First-principles data

With PBE, we obtain for vacancy-ordered double perovskite SnRb$_{2}$Cl$_{6}$ a formation energy per atom of -1.62 eV/atom. When it is measured, the formation enthalpy is -1529 kJ/mol (powder, 298 K, solution calorimetry).
Calculations on WMoZr$_{2}$N$_{4}$ [P$\bar{6}$m2] (superlattice with 2/2 periodicity) with PBE yield a formation energy per atom of -0.84 eV/atom.
Calculations on SnPb$_{5}$Se$_{6}$ [C2/m] with PBEsol yield a formation energy per atom of -0.52 eV/atom.
With LDA, we obtain for WGeSi [I4mm] a formation energy per atom of -0.18 eV/atom.
Calculations on AlWN$_{2}$ [P3m1] with LDA yield a formation energy per atom of -0.94 eV/atom.
Calculations on PdRuNi2Ge2Si2 [Pm] (2 + 2 superlattice) with PBE yield a formation energy per atom of -0.43 eV/atom.
With PBEsol, we obtain for SnC [P6$_{3}$mc] a formation energy per atom of 0.75 eV/atom.
Calculations on Sr2SeSO6 [Pm] (1 + 1 superlattice) with PBEsol yield a formation energy per atom of -2.12 eV/atom.
With PBE, we obtain for ordered Mo$_{0.5}$W$_{0.5}$O$_{3}$ [R$\bar{3}$m] (superlattice with 2/2 periodicity) a formation energy per atom of -2.01 eV/atom.
With PBEsol, we obtain for SnNiCuAg [Pm] (superlattice with 4/4 periodicity) a formation energy per atom of 0.00 eV/atom.
With LAK, we obtain for ordered PdSn$_{0.5}$Ge$_{0.5}$ [Pmn2$_{1}$] (remark: doubtful: it includes the strain energy of another functional's geometry) a formation energy per atom of -0.30 eV/atom.
With PBE+D3(BJ), we obtain for HfZrSeSTe2 [Pm] (2 + 2 superlattice) a formation energy per atom of -1.17 eV/atom.
With PET-MAD-S 1.6 (machine-learned potential), we obtain for cubic SrCl$_{2}$ a formation energy per atom of -2.88 eV/atom. Measurements on SrCl2 (Fm-3m) find a formation enthalpy of -828 kJ/mol (standard enthalpy, from Born-Haber cycle data).
Calculations on Nb2S3Te [P3m1] with rev-vdW-DF2 yield a formation energy per atom of -1.00 eV/atom.
With optB88-vdW, we obtain for MoHfCN [P3m1] (superlattice with 3/3 periodicity) (remark: doubtful: it includes the strain energy of another functional's geometry) a formation energy per atom of -0.71 eV/atom.
Calculations on SnGeSe4 [P-3m1] (1 + 1 superlattice) with PBE+D3 (remark: doubtful: it includes the strain energy of another functional's geometry) yield a formation energy per atom of -0.23 eV/atom.
Calculations on CaCsCl$_{3}$ [P6$_{3}$/mmc] with PET-OMAD-S+D3(BJ) (machine-learned potential) yield a formation energy per atom of -2.42 eV/atom.
With SevenNet-l3i5 (machine-learned potential), we obtain for Zn$_{2}$Co$_{2}$Ru$_{2}$SiGe [P$\bar{4}$m2] (superlattice with 2/2 periodicity) a formation energy per atom of -0.22 eV/atom.
With PBEsol, we obtain for MAX-phase GaTi$_{2}$C a formation energy per atom of -0.83 eV/atom.
Calculations on AlSc$_{2}$N$_{3}$ [Immm] with PET-MAD-S 1.6+D3(BJ) (machine-learned potential) yield a formation energy per atom of -1.97 eV/atom.
With PET-OMAD-S (machine-learned potential), we obtain for a sheet of HgGeSe2 (remark: doubtful: it includes the strain energy of another functional's geometry) a formation energy per atom of -0.01 eV/atom.
Calculations on FeCaO$_{2}$ [P4/mmm] with revPBE (remark: doubtful: it includes the strain energy of another functional's geometry) yield a formation energy per atom of -1.78 eV/atom.
With PET-MAD-S 1.6 (machine-learned potential), we obtain for GaBIn$_{2}$P$_{4}$ [P$\bar{4}$m2] (superlattice with 3/3 periodicity) a formation energy per atom of -0.17 eV/atom.
With PBEsol, we obtain for InBAl2Sb2As2 [Pmm2] a formation energy per atom of 0.04 eV/atom.
Calculations on AlLiS$_{2}$ [P3m1] with PBEsol (remark: doubtful: it includes the strain energy of another functional's geometry) yield a formation energy per atom of -1.13 eV/atom.
Calculations on Pb4TeSSe2 [P4mm] (1 + 1 superlattice) with SevenNet-l3i5 (machine-learned potential) yield a formation energy per atom of -0.50 eV/atom.
With LDA, we obtain for CoIrRu [P3m1] a formation energy per atom of 0.09 eV/atom.
With PBE, we obtain for Hf$_{2}$C [P4$_{2}$/mnm] a formation energy per atom of -0.67 eV/atom.
Calculations on PtNiCo$_{2}$Ge$_{2}$Si$_{2}$ [Pmm2] (superlattice with 1/1 periodicity) with PET-OMat-S (machine-learned potential) (remark: doubtful) yield a formation energy per atom of -0.29 eV/atom.
With PET-OMAD-S (machine-learned potential), we obtain for AuAgNaAs [Amm2] (superlattice with 1/1 periodicity) a formation energy per atom of -0.15 eV/atom.
Calculations on a two-dimensional structure of TaSSe with rev-vdW-DF2 yield a formation energy per atom of -0.98 eV/atom.
Calculations on Ni$_{2}$CuGe$_{2}$ [Pmma] with r2SCAN yield a formation energy per atom of -0.18 eV/atom.